Calculated properties

According to DFT (PBE), ZrTiGe2 (P4/mmm) has a bulk modulus of 108 GPa.

According to DFT (PBE), TaRu2Ag (Fm-3m) has a density of 13.01 g/cm³, a mean distance to the nearest neighbour of 2.730 Å, a lattice constant a of 6.305 Å and a mean distance from the Ta site to its 8 nearest neighbours of 2.730 Å.

In the lab, NiB (Cmcm) shows a volume of 8.02 Å³/atom (diffraction). At the DFT (PBEsol) level, NiB (P63/mmc) shows a volume of 8.3 Å³ per atom.

As measured, ZnSiO3 (C2/c) has a volume of 11.05 Å³/atom (diffraction). According to DFT (r2SCAN), ZnSiO3 (Ibam) has a volume of 13.9 Å³ per atom.

According to RPBE, TaMoS3Se (P3m1) (+2% [1-100] uniaxial strain) has a density of states within about 0.2 eV of the Fermi level of 0.416 states/eV per atom.

According to PET-OMat-S (machine-learned potential), PtNi3SiGe3 (Pm) has a lowest optical phonon at the zone centre (negative if imaginary) of 87.79 cm⁻¹.

At the DFT (PBE) level, InGaSb2 (P3m1) shows a volume of 33.3 Å³ per atom.

According to PET-OMAD-S (machine-learned potential), HfSF2 (P4/mmm) has a volume of 20.4 Å³ per atom.

According to rigid-ion Morse (force field), Zn2Sc3AlO8 (R-3m) (under biaxial strain of +2% in the (0001) plane) has a volume of 11.6 Å³ per atom.

At the DFT (PBEsol) level, MoWCo4 (F-43m) shows a magnetic moment of 0.26 μB per atom.

According to DFT (PBEsol), IrPtNi6Si8 (Pm) (under biaxial strain of +2.4% in the (001) plane) has a volume of 12.8 Å³ per atom.

At the AM05 level, CuNiSeTe (R3m) (at 12 GPa) shows a density of states within about 0.2 eV of the Fermi level of 0.570 states/eV per atom and a mean Fermi velocity of 5.866 10⁵ m/s.

According to rVV10, WMoS6 (Amm2) (under biaxial strain of +4.5% in the (001) plane) has a longest distance from W to its first shell of neighbours of 2.468 Å and a strain normal to the (001) plane of -9.415 %.

According to PW91, B2 HfOs (biaxially strained by +2% in the (111) plane, cell otherwise fixed) has a density of states within about 0.2 eV of the Fermi level of 0.141 states/eV per atom, an energy relative to the unstrained cell of 21.20 meV/atom and a mean in-plane stress, positive in tension of 9.406 GPa.

According to DFT (LDA), NbFeCoSi (F-43m) (+3% uniaxial strain along [110]) has a magnetic moment of 0.49 μB per atom.

According to DFT (PBEsol), SnSi3O8 (C2/m) (at 6 GPa) has a calculated band gap of 3.58 eV.

At the PBE+U level, NaAgCr3O7 (Fmmm) shows a volume of 11.4 Å³ per atom.

At the SevenNet-l3i5 (machine-learned potential) level, BaBiSe2Br (I4mm) (remark: doubtful: it relaxed to a cell whose proportions differ from the given one's by over 8%) shows a volume of 42.3 Å³ per atom.

At the PBE+D3(BJ) level, In3Ga4AlSe8 (P3m1) (+2% strain along the [1-100] axis, no transverse cell relaxation) shows a mean distance to the nearest neighbour of 2.545 Å, a shortest distance from Al to its first shell of neighbours of 2.490 Å and a longest distance from Al to its first shell of neighbours of 2.505 Å.

At the DFT (r2SCAN) level, FeNi2TeO6 (R3) (remark: not the ground state; doubtful: it includes the strain energy of another functional's geometry) shows a formation energy of -1.22 eV per atom.

According to PBE+D3(BJ), ZrS2 (P6_3mc) has a shear modulus (Hill average) of 23.15 GPa, a Young's modulus (Hill average) of 57.96 GPa, an elastic constant C11 of 134.9 GPa, an elastic constant C12 of 28.04 GPa and an elastic constant C13 of 10.68 GPa.

At the DFT (r2SCAN) level, Ti3Cu2Al (Pmmn) shows a lattice constant a of 2.893 Å, a lattice constant b of 8.630 Å, a lattice constant c of 7.149 Å, a density of 5.538 g/cm³, a mean distance to the nearest neighbour of 2.604 Å and a shortest distance from Ti to its first shell of neighbours of 2.700 Å.

According to DFT (PBEsol), Mo2SSe3 (P3m1) (remark: doubtful: it includes the strain energy of another functional's geometry) has a formation energy of -0.78 eV per atom.

According to DFT (PBEsol), KAlMo2O8 (P-3m1) (at 1.5 GPa) has a volume of 15.1 Å³ per atom.

At the MACE-MPA-0 (machine-learned potential) level, SiC4 (R3m) (under biaxial strain of +1% in the (0001) plane) shows a volume of 7.7 Å³ per atom.

At the DFT (LDA) level, Zn3In2Si3N8 (Pm) (-0.5% [100] uniaxial strain) shows a hole mass (harmonic mean over directions) of 0.822 m_e.

According to AM05, cubic perovskite BaRuO3 (Pm-3m) (remark: doubtful) has a shear modulus (Hill average) of 91.78 GPa, a Young's modulus (Hill average) of 234.4 GPa, an elastic constant C11 of 288.0 GPa, an elastic constant C12 of 118.8 GPa, an elastic constant C44 of 96.90 GPa and a Poisson's ratio (Hill average) of 0.277.

According to DFT (r2SCAN), WC-type TaC (at 3 GPa) (remark: doubtful: it includes the strain energy of another functional's geometry) has an enthalpy relative to the rocksalt structure of 446.8 meV/atom.

At the DFT (r2SCAN) level, La2RuScO6 (I4/m) shows a density of states within about 0.2 eV of the Fermi level of 0.127 states/eV per atom, a spin polarisation near the Fermi level of -99.56 % and a largest spin moment on one atom of 0.816 μB.

At the MACE-MPA-0 (machine-learned potential) level, AuVO2 (R-3m) shows a shear modulus (Hill average) of 6.99 GPa, a Young's modulus (Hill average) of 19.96 GPa, an elastic constant C11 of 111.6 GPa, an elastic constant C12 of 107.7 GPa, an elastic constant C13 of 16.14 GPa and an elastic constant C33 of 34.33 GPa.

At the revPBE level, cubic Laves phase HfZn2 (applied [001]–[110] shear of +4.5%) shows a density of states within about 0.2 eV of the Fermi level of 1.087 states/eV per atom.

According to DFT (PBEsol), hcp Cu (P6_3/mmc) (remark: without LO-TO splitting) has a highest zone-center phonon of 261 cm⁻¹.